First-principles data

When tetragonal Y₃TiGa₁₂ (space group No. 123) is calculated with HSEsol, the density of states within about 0.4 eV of the Fermi level is 0.352 states/eV per atom.
When tetragonal Mg₂YSc₃Pd₆ (space group No. 107) is calculated with DFT-r2SCAN, the bulk modulus is 107 GPa.
When hexagonal Sc₆RuSe₂ (space group No. 189) is calculated with r²SCAN+rVV10 (remark: doubtful: it includes the strain energy of another functional's geometry), the formation energy is -0.9 eV/atom.
When orthorhombic Al₄GaNP₄ (space group No. 44) is calculated with DFT-r2SCAN, the density is 2.876 g/cm³, the mean distance to the nearest neighbour is 2.187 Å, the lattice constant a is 3.738 Å, the lattice constant b is 18.76 Å, the lattice constant c is 5.196 Å and the mean distance from Ga to its nearest neighbour is 2.174 Å.
We ran DFT (LDA) on a S_Mo⁰ center in orthorhombic WTiMo₂S₈ (space group No. 44) (24-atom supercell) and found that its density of states within about 0.4 eV of the Fermi level is 0.425 states/eV per atom.
When the (110) cubic RhNiAl₂ surface (space group No. 225) (8.3 Å thick layer) is calculated with DFT-HSE06 (remark: doubtful: it includes the strain energy of another functional's geometry), the surface energy is 1.6 J/m2.
When the (110) beta-TaNO surface (7.0 Å thick layer) is calculated with HSE12, the calculated smallest direct gap is 3.414 eV. When bulk TaNO (P21/c) is measured, the smallest direct gap is 2.67 eV (powder, optical).
When Pd3Te2Se2 (space group Cm) is calculated with DFT-PBEsol, the transverse speed of sound in a polycrystal is 1.719 km/s and the elastic Debye temperature is 210.1 K.
When a V_Si⁰ center (site 2 of 2) in hexagonal SnSi₂Ge₃ (space group No. 186) (36-atom supercell) is calculated with BEEF-vdW (remark: doubtful), the net spin moment of the cell is 0.329 μB and the largest spin moment on one atom is 0.032 μB.
When the (10-10) trigonal Fe₄Co surface (space group No. 164) (6.3 Å thick layer) is calculated with DFT-PBEsol (remark: doubtful), the mean distance to the nearest neighbour is 2.356 Å, the distance between the film's outermost nuclei is 4.894 Å and the shortest distance between two atoms is 2.325 Å.
We ran DFT-r2SCAN on a (010) thin film of K₂N₂Cl (approximately 8 Å thick, indexed in the unit cell of the ordered structure) and found that its work function is 1.5 eV.
When tetragonal Ti₂Ni₂AlBi (space group No. 122) is calculated with DFT-PBEsol, the calculated widest gap near the Fermi level is 0.514 eV and the calculated gap between filled and empty levels is 0.514 eV.
When tetragonal FePt₄ (space group No. 87) is calculated with DFT-PBEsol, the transverse speed of sound in a polycrystal is 2.118 km/s and the elastic Debye temperature is 290.9 K.
We ran DFT-r2SCAN on a Ra_K center in monoclinic KH₄F₅ (space group No. 15) (substituted fraction x = 1/4) and found that its lattice constant a is 8.931 Å, its lattice constant b is 13.37 Å, its lattice constant c is 6.313 Å, its mean distance from the doped site to its 8 nearest neighbours is 2.811 Å and its change in volume per atom is 7.507 %.
We ran HISS on the (100) tetragonal ordered MgS₀.₈Se₀.₂ surface (space group No. 139) (5.6 Å thick layer) and found that its electron affinity is 3.5 eV.
We ran DFT-HSE06 on Pb substituting for Ge in thortveitite-type In2Ge2O7 (space group C2/m) (1 in 6) and found that its calculated widest gap near the Fermi level is 3.330 eV and its calculated gap between filled and empty levels is 3.330 eV. Measurements on undoped In2Ge2O7 (C2/m) find a band gap of 4.43 eV.
When the (010) orthorhombic CaRh₂B₂ surface (space group No. 70) (4.6 Å thick layer) is calculated with DFT-PBEsol, the work function is 4.3 eV.
We ran DFT-r2SCAN on a neutral Ni vacancy in SrPdNiSb2 (space group P4/nmm) (30-atom cell, from the pure elements) and found that its formation energy is 0.2 eV.
When Li substituting for Cu in Sc3Cu4Ge4 (space group Immm) (25% Li) is calculated with HISS, the density of states within about 0.4 eV of the Fermi level is 0.172 states/eV per atom.
We ran DFT-r2SCAN on an Oᵢ⁰ center in monoclinic CdZnIn₄O₈ (space group No. 12) (28-site supercell, all Δμ = 0 relative to the elemental phases) and found that its formation energy is 1.5 eV.
When orthorhombic GaB₂As₂Sb (space group No. 44) is calculated with DFT-PBEsol, the lowest optical phonon at the zone centre (negative if imaginary) is 68.49 cm⁻¹.
When cubic caesium cadmium bromide is calculated with LAK, the volume is 35 Å³/atom. Experiment gives CsCdBr3 (Pm-3m) a volume of 30.28 Å³/atom (diffraction).
We ran DFT-r2SCAN on a F_O center in orthorhombic Cs₂RbOCl (space group No. 63) (substituted fraction x = 1/6) (remark: doubtful: the moment doesn't fit the electron count, so bands are partly filled on this k-mesh) and found that its net spin moment of the cell is 0.745 μB and its largest spin moment on one atom is 0.008 μB.
When orthorhombic FeOsAl₄ (space group No. 26) is calculated with DFT-PBEsol, the volume is 13 Å³/atom.